DFT results

cesium silver bismuth chloride double perovskite
functional: r²SCAN
lattice constant a: 10.81 Å
density: 4.184 g/cm³
mean distance to the nearest neighbour: 2.922 Å
measured: a = 10.751 Å (single crystal, 293 K, single-crystal X-ray diffraction)

Al2 C2 Sn1 in P-3m1
functional: revPBE
density of states within about 0.2 eV of the Fermi level: 0.243 states/eV per atom

N2 Sr2 Zn1 in I4/mmm, +2.25% biaxial strain parallel to (001)
functional: HSE06@PBE
calculated band gap: 1.76 eV

N4 Ti1 Zr3 in Pm-3m
functional: PET-OMAD-S (machine-learned potential)
shear modulus (Hill average): 135.4 GPa
Young's modulus (Hill average): 342.0 GPa
highest zone-centre vibration of the computed cell: 528.6 cm⁻¹
energy of mixing from TiN and ZrN in the Fm-3m structure: 51.50 meV/atom
Poisson's ratio (Hill average): 0.263
longitudinal speed of sound in a polycrystal: 7.774 km/s